Calculated properties

compound; space group; system; functional; remark; result; observed
PbSiGe2; P-4m2; neutral Ge interstitial, 32-atom cell, from the pure elements; r2SCAN meta-GGA; doubtful: it includes the strain energy of another functional's geometry; formation energy E_f 3.3 eV; -
MgCrPBr; Pmm2; -; RPBE; -; "D(E) averaged from about 0.4 eV below to about 0.4 eV above E_F 0.376 states/eV per atom; spin polarization near the Fermi level 99.83 %; highest spin magnetic moment among all atomic sites 3.335 Bohr magnetons"; -
FeNiB2; Pmn2_1, orthorhombic; (010)-oriented surface, 10.2 Å thick film; SevenNet-0 (machine-learned potential); -; surface formation energy 1.5 J/m²; -
AlIn2Se2S; -; two-dimensional (2D) nanosheet; r2SCAN meta-GGA; -; theoretical band gap E_g 2.4 eV; -
HfZrSeS5; Pm; sheet, 2 layers; PBE+D3(BJ); doubtful; electron affinity (EA) 4.9 eV; -
In6SbAs2P3; P31m, trigonal; (10-10)-oriented surface, 6.5 Å thick film; r2SCAN meta-GGA; -; ionisation energy 5.4 eV; -
wurtzite AlP; P6_3mc, hexagonal; (10-10)-oriented surface, 16.7 Å thick film; DFT-LDA; -; surface formation energy 1.0 J/m²; -
TiGeO4; Cmmm, orthorhombic; (010)-oriented surface, 16.3 Å thick film; revPBE; doubtful: it includes the strain energy of another functional's geometry; surface formation energy 0.7 J/m²; -
BiSbSeTe2; R3m; -; PBE+D3(BJ); without LO-TO splitting; highest-frequency Γ mode without LO–TO splitting 170 cm^-1; -
TlTaS3; Pnma, orthorhombic; (010)-oriented surface, 5.3 Å thick film; DFT (PBE); -; "mean NN distance 2.392 Å; slab thickness between the outermost nuclei 6.697 Å; shortest interatomic distance 2.193 Å"; -
galena (PbS); -; (110)-oriented surface, 6.3 Å thick film; DFT-LDA; -; surface formation energy 0.7 J/m²; -
Hf5ZrN6; P-6m2, hexagonal; -; PET-OMat-S (machine-learned potential); -; bulk modulus B 238 GPa; -
In3PSb2; Imm2; (010) surface, 13.4 Å film; revTPSS; -; ionisation energy 4.6 eV; -
α-CuInSe2; -; (110)-oriented surface, 8.2 Å thick film; DFT (PBEsol); -; ionisation energy 5.1 eV; CuInSe2 (I-42d): ionisation energy 5.65 eV (single crystal, (011) face, photoelectron spectroscopy)
Mg2Be4P3N; Cm, monoclinic; (010)-oriented surface, 3.5 Å thick film; HSE06@PBE; -; ionisation energy 5.8 eV; -
β-CsCl; -; neutral Cs vacancy (VCs), cell size N_atoms = 32; DFT (PBEsol); doubtful: the moment doesn't fit the electron count, so bands are partly filled on this k-mesh; "total magnetic moment per cell 0.739 Bohr magnetons; highest spin magnetic moment among all atomic sites 0.090 Bohr magnetons"; -
SrAl4; I4/mmm, tetragonal; neutral Al vacancy (VAl) (5-fold site), cell size N_atoms = 25; WC; -; D(E) averaged from about 0.4 eV below to about 0.4 eV above E_F 0.326 states/eV per atom; -
In6Te3Se2S; Cm, monoclinic; two-dimensional (2D) nanosheet, 1 layer thick; PET-OMat-S+D3(BJ) (machine-learned potential); -; energy of cleavage 0.3 J/m²; -
Mg3SbBi; P3m1, trigonal; -0.8% biaxial strain in the (0001) plane; DFT (PBEsol); -; "a 4.566 Å; unit-cell parameter c 7.294 Å"; -
HfSnO4; Cmmm, orthorhombic; (100)-oriented surface, 13.6 Å thick film; HSE06@PBE; -; electron affinity (EA) 5.6 eV; -
ordered In0.5Ga0.5P; Pmn2_1, orthorhombic; (100)-oriented surface, 6.0 Å thick film; PBEsol+D3(BJ); -; ionisation energy 5.3 eV; -
luzonite Al0.25Ga0.75As; -; -; DFT (PBEsol); -; "calculated density 4.890 g/cm³; mean NN distance 2.454 Å; a 5.667 Å; mean nearest-neighbour (NN) distance of gallium for a coordination number of 4 2.454 Å; mean nearest-neighbour (NN) distance of aluminum for a coordination number of 4 2.454 Å"; -
2H-SiC; -; (11-20)-oriented surface, H-passivated thin film, t = 6.2 Å; HSE06@PBE; -; theoretical band gap E_g 4.4 eV; bulk SiC (2H, P63mc): band gap 3.3 eV (298 K, indirect, approximate)
Li2GaAlTe4; I-4; neutral Al vacancy, 32-atom cell, from the pure elements; PBE+D3(BJ); doubtful: it includes the strain energy of another functional's geometry; formation energy E_f 3.2 eV; -
Zr3GeSi2N8; Pm, monoclinic; -; MS2; doubtful; direction-averaged hole mass m_h (harmonic mean) 1.550 m₀; -
Ta2AgAl5; P4/mmm; neutral Ta-on-Al antisite (next to 8 Al and 4 Ta), 32-atom cell; DFT (PBE); -; D(E) averaged from about 0.4 eV below to about 0.4 eV above E_F 0.507 states/eV per atom; -
ordered Ge0.3Si0.7; R3m, rhombohedral; neutral Ge vacancy (VGe) (site 3 of 3), supercell of 30 atoms, under silicon-rich conditions; DFT (PBE); -; formation energy E_f 3.5 eV; -
InS; P-6m2, hexagonal; neutral native S interstitial (S_i), supercell of 32 atoms, under indium-rich conditions; PBE+D3(BJ); -; formation energy E_f 2.7 eV; -
gray As; R-3m; -; rev-vdW-DF2; -; "elastic modulus C44 42.44 GPa; ν_H 0.217"; C44 22.6 GPa (α-As)
CdTe; -; -; PBE+D4; -; volume 35 A^3/atom; volume 34.01 Å³/atom (diffraction)
2H-WS2; -; two-dimensional (2D) nanosheet, 1 layer thick; PW91; -; electron affinity (EA) 3.9 eV; WS2 (R3m): electron affinity 3.62 eV (film, 1 layer, inverse photoemission with UPS)
MgAl2N2; R-3m, rhombohedral; (11-20)-oriented surface, 9.1 Å thick film; DFT-LDA; doubtful: it includes the strain energy of another functional's geometry; surface formation energy 2.1 J/m²; -